| Crystal | Symmetry | System | Theory | Result | observed |
|---|---|---|---|---|---|
| gamma-gallium selenide | - | sheet, layer count 3 | PBE+D3(BJ) | energy of cleavage 0.31 J m-2 | - |
| Ta2N | I41/amd | (110) surface, 7.7 Å film | MACE-MPA-0 (machine-learned potential) | surface energy 2.27 J m-2 | - |
| diamond cubic silicon | - | substitutional P impurity (PSi), site fraction 1/54 | PBE | theoretical width of the largest electronic gap close to EF 0.517 eV; theoretical HOMO-LUMO energy gap ΔEHL 0.000 eV | undoped Si (diamond cubic, Fd-3m): band gap 1.1 eV |
| zinc blende gallium arsenide (110) surface | F-43m | thickness t = 4.0 Å | HSEsol | electron affinity 3.49 eV | electron affinity 4.07 eV (single crystal, (110) face, photoelectric threshold minus gap) |